{"compound": "CsUF7", "space_group": "Pmmn", "method": "DFT-r2SCAN", "formation energy [eV/atom]": -3.5}
{"compound": "CeTi2O6", "space_group": "C2/c", "method": "DFT-r2SCAN", "formation energy [eV/atom]": -3.4, "measured": "CeTi2O6 (C2/m): formation enthalpy = -2949 kJ/mol, or -3.396 eV/atom (298 K, oxide melt drop solution calorimetry)"}
{"compound": "Nd2O3", "space_group": "P-3m1", "method": "r2SCAN+rVV10", "formation energy [eV/atom]": -3.7, "measured": "formation enthalpy = -1808 kJ/mol, or -3.748 eV/atom (powder, 298 K, solution calorimetry)"}
{"compound": "K3TlO3", "space_group": "P21/c", "method": "DFT-r2SCAN", "formation energy [eV/atom]": -1.2}
{"compound": "Ba3Ce4O9", "space_group": "R3", "method": "DFT-r2SCAN", "formation energy [eV/atom]": -3.3}
{"compound": "TlBiFeO3Cl", "space_group": "P4/nmm", "method": "r2SCAN+U", "formation energy [eV/atom]": -1.3}
{"compound": "Eu2Zn2S3F2", "space_group": "I-4m2", "method": "DFT-PBE", "formation energy [eV/atom]": -2.1}
{"compound": "CeMg8Zn", "space_group": "C2/m", "method": "DFT-r2SCAN", "formation energy [eV/atom]": 0.0}
{"compound": "Ti2NbB6", "space_group": "P6/mmm", "method": "DFT-r2SCAN", "formation energy [eV/atom]": -1.0}
{"compound": "Ba2CdWO6", "space_group": "I4/m", "method": "DFT-PBEsol", "formation energy [eV/atom]": -2.5}
{"compound": "YFeC2", "space_group": "Amm2", "method": "DFT-r2SCAN", "formation energy [eV/atom]": -0.3}
{"compound": "Ti6SnBi", "space_group": "Pm-3", "system": "spin-paired calculation", "method": "DFT-PBE", "formation energy [eV/atom]": -0.2}
{"compound": "GdBe2Si2", "space_group": "I4/mmm", "method": "DFT-r2SCAN", "formation energy [eV/atom]": -0.3}
{"compound": "Cs2Ba2U2O9", "space_group": "P-3m1", "method": "DFT-r2SCAN", "formation energy [eV/atom]": -3.1}
{"compound": "Ba4Mg2O3N2", "space_group": "P-3m1", "method": "DFT-r2SCAN", "formation energy [eV/atom]": -1.8}
{"compound": "Co5S4", "space_group": "P-43m", "method": "DFT-r2SCAN", "formation energy [eV/atom]": -0.3}
{"compound": "zeta-Nb2O5", "method": "DFT-PBE", "formation energy [eV/atom]": -2.6, "measured": "Nb2O5 (phase not stated): formation enthalpy = -1905.8 kJ/mol, or -2.8218 eV/atom"}
{"compound": "AgMnTe2", "space_group": "P4/mmm", "method": "r2SCAN+rVV10", "formation energy [eV/atom]": -0.3}
{"compound": "Ba5Ta4S15", "space_group": "C2/c", "method": "HSEsol", "formation energy [eV/atom]": -1.7}
{"compound": "LiCo2CrO4", "space_group": "P2/m", "method": "r2SCAN+U", "formation energy [eV/atom]": -1.8}
{"compound": "Nd2ZnAl", "space_group": "Fm-3m", "method": "DFT-r2SCAN", "formation energy [eV/atom]": -0.4}
{"compound": "BaCaMn2O6", "space_group": "P-62c", "method": "r2SCAN+U", "formation energy [eV/atom]": -2.5}
{"compound": "Mg2SnSiP4", "space_group": "I-4", "method": "r2SCANh", "formation energy [eV/atom]": -0.5}
{"compound": "CsTaS3", "space_group": "P63mc", "method": "DFT-r2SCAN", "formation energy [eV/atom]": -1.4}
{"compound": "CrB2", "space_group": "P63/mmc", "method": "DFT-r2SCAN", "formation energy [eV/atom]": 0.1, "measured": "CrB2 (hexagonal, P6/mmm): formation enthalpy = -30 kcal/mol, or -0.434 eV/atom"}
{"compound": "Ti2Co4TlIn", "space_group": "R-3m", "method": "DFT-r2SCAN", "formation energy [eV/atom]": -0.1}
{"compound": "MgMnIr2", "space_group": "Fm-3m", "method": "DFT-r2SCAN", "formation energy [eV/atom]": -0.4}
{"compound": "Th2URe2", "space_group": "P4/mbm", "method": "DFT-r2SCAN", "formation energy [eV/atom]": 0.2}
{"compound": "TbH2", "space_group": "Fm-3m", "method": "DFT-PBE", "formation energy [eV/atom]": -0.7, "measured": "formation enthalpy = -50.9 kcal/mol (from dissociation pressures)"}
{"compound": "CdV2O5Cl2", "space_group": "C2/m", "method": "r2SCAN+rVV10", "formation energy [eV/atom]": -2.1}
{"compound": "PbMgOCl2", "space_group": "C2/m", "method": "DFT-r2SCAN", "formation energy [eV/atom]": -1.9}
{"compound": "NaO2", "space_group": "Immm", "method": "DFT-r2SCAN", "formation energy [eV/atom]": -0.8, "measured": "NaO2 (Fm-3m): formation enthalpy = -260.2 kJ/mol, or -0.8989 eV/atom (298 K)"}